Computed values

Li$_{4}$Nb$_{3}$Ti (space group R-3m), Mn incorporated on the Li sublattice (Mn$_\text{Li}$) (site 1 of 2), -1% biaxial strain in the (111) plane, 1/16 doping by DFT-PBEsol => substitution energy E$_{sub}$ -2.13 eV
Ge$_{2}$Sb$_{2}$Te$_{5}$(010) slab (space group Cm), film 6.0 angstroms in thickness by DFT-HSE06 => EA 3.74 eV
ordered W$_{0.5}$Mo$_{0.5}$Se$_{0.5}$Te$_{1.5}$ (space group P-3m1), Bi incorporated on the Te sublattice (Bi$_\text{Te}$) (site 2 of 3), 1 in every 18 substituted by rev-vdW-DF2 (remark: doubtful) => total spin moment per cell 0.202 μ_B, highest spin moment of any atom 0.030 μ_B
corundum-type Ti2O3 (space group R-3c), Sn substituting for Ti, 25% Sn by DFT-r2SCAN (remark: doubtful) => DOS near E$_{F}$ (about ±0.4 eV) 0.666 states/eV per atom
In3Ga2P3As2 (space group Cm) by HSE06@PBE => calculated width of the largest electronic gap close to E$_{F}$ 0.798 eV, calculated highest occupied to lowest unoccupied eigenvalue gap 0.798 eV
TiSi (space group Cmmm), (010) surface, 4.1 Å film by DFT-PBE (remark: doubtful: it includes the strain energy of another functional's geometry) => γ$_{surf}$ 1.01 J/m²
Bi$_{2}$Te$_{3}$ (space group R-3m), two-dimensional (2D) nanosheet, 2-layer slab by DFT (LDA) => calculated band gap 0.51 eV [experimental value: Bi2Te3 (rhombohedral tetradymite, R-3m): band gap = 0.14 eV (film, 10 layers, 300 K, ARPES)]
ordered W$_{0.5}$Mo$_{0.5}$S$_{2}$ (space group Cm), two-dimensional (2D) nanosheet, 2-layer slab by PBE+D3(BJ) => calculated lowest direct bandgap 1.659 eV [experimental value: bulk W0.5Mo0.5S2 (alloy, P63/mmc): smallest direct gap = 1.92 eV (80 K, reflectance)]
Ga2Al2SiO8 (space group C2/m) by DFT-PBEsol => cell parameter a 12.14 Å, length of lattice vector b 2.915 Å, c-axis lattice parameter 9.182 Å, crystallographic density D$_{x}$ 4.395 g cm⁻³, mean nearest-neighbour distance 1.778 Å, cell angle beta (conventional cell) 125.6 degrees
CoPW(100) slab (space group Pnma), film 11.6 angstroms in thickness by DFT-PBE => γ$_{surf}$ 2.85 J/m²
CsCl-type MnPd(110) slab, film 8.7 angstroms in thickness by DFT-r2SCAN (remark: not the ground state) => DOS near E$_{F}$ (about ±0.2 eV) 0.483 states/eV per atom, spin polarization around the Fermi energy -43.35 %, highest spin moment of any atom 4.244 μ_B
ordered Na$_{0.25}$Li$_{0.75}$H (space group Pm-3m) by DFT-PBE => E$_{f}$ -0.31 eV/atom
fcc Ir (space group Fm-3m), neutral O interstitial defect (O$_\text{i}$), 27-atom simulation cell, with respect to the elemental phases by DFT-r2SCAN (remark: doubtful) => defect formation energy 4.97 eV
ordered Sc$_{0.75}$In$_{0.25}$N (space group P4/mmm), Zn incorporated on the In sublattice (Zn$_\text{In}$), 1 in every 4 substituted by DFT-PBE => calculated width of the largest electronic gap close to E$_{F}$ 0.260 eV, calculated highest occupied to lowest unoccupied eigenvalue gap 0.000 eV
MgZnSe2 (space group P63mc), (10-10) surface, 7.2 Å film by PBE+D3(BJ) => IP 5.96 eV
matlockite-type ClFSr (space group P4/nmm), O incorporated on the F sublattice (O$_\text{F}$), 25% O-doped by WC => total spin moment per cell 1 μ_B, highest spin moment of any atom 0.752 μ_B
ordered Mo$_{0.5}$W$_{0.5}$Se$_{2}$ (space group P-6m2), As incorporated on the Se sublattice (As$_\text{Se}$) (next to 3 W), 1 in every 16 substituted by rev-vdW-DF2 (remark: doubtful: it includes the strain energy of another functional's geometry) => substitution energy E$_{sub}$ 1.55 eV
ordered Hf$_{0.5}$Ti$_{0.5}$O$_{2}$(100) slab (space group I-4m2), film 7.8 angstroms in thickness by DFT (LDA) => EA 4.31 eV
Bi$_2$AlGaO$_6$ (space group R3) by DFT-PBE (remark: doubtful: it includes the strain energy of another functional's geometry) => E$_{f}$ -1.73 eV/atom
Si2CGe (space group P-4m2), neutral C-on-Ge antisite, 32-atom cell by DFT-PBEsol => DOS near E$_{F}$ (about ±0.4 eV) 0.168 states/eV per atom
ordered SnS$_{0.5}$Se$_{1.5}$ (space group Pc) by r2SCAN+D3(BJ) => E$_{f}$ -0.47 eV/atom
AgInLi$_{2}$(110) slab (space group F-43m), film 9.2 angstroms in thickness by DFT-r2SCAN (remark: doubtful: it includes the strain energy of another functional's geometry) => γ$_{surf}$ 0.81 J/m²
W2Co3Ir (space group R-3m) by PET-OMat-S (machine-learned potential) => Debye temperature from elastic wave velocities 391.5 K
AgAl$_{3}$La(100) slab (space group I4mm), film 8.7 angstroms in thickness by DFT (LDA) (remark: doubtful: it includes the strain energy of another functional's geometry) => γ$_{surf}$ 1.39 J/m²
cubic GaSb(110) slab, film 10.8 angstroms in thickness by SCAN => IP 4.59 eV [experimental value: ionisation energy = 4.91 eV ((110) face)]
rutile F$_{2}$Mn(001) slab (space group P4$_{2}$/mnm), film 9.9 angstroms in thickness by WC (remark: not the ground state) => EA 2.99 eV
NiPt$_{7}$ (space group P4/mmm), dopants far apart by PET-OMat-S (machine-learned potential) => energy change ΔE on forming the pair from isolated defects -0.072 eV
Sn4As3 (space group R-3m), neutral Sn interstitial, 28-atom cell, Sn-rich by PET-OMAD-S (machine-learned potential) => defect formation energy 1.93 eV
4H-SeZn(10-10) slab (space group P6$_{3}$mc), film 6.9 angstroms in thickness by HSE06@PBE => calculated band gap 2.60 eV [experimental value: bulk SeZn (F-43m): band gap = 2.82 eV]
HfZr3N4 (space group R-3m), W substituting for Zr (site 2 of 2), 1 in 12 by PET-MAD-S 1.6 (machine-learned potential) => substitution energy E$_{sub}$ 4.61 eV
GaAl5 (space group C2/m), (100) surface, 12.1 Å film by DFT-r2SCAN => WF 4.30 eV
δ-BrH$_{4}$N(110) slab, film 11.2 angstroms in thickness by DFT-PBEsol => γ$_{surf}$ 0.19 J/m²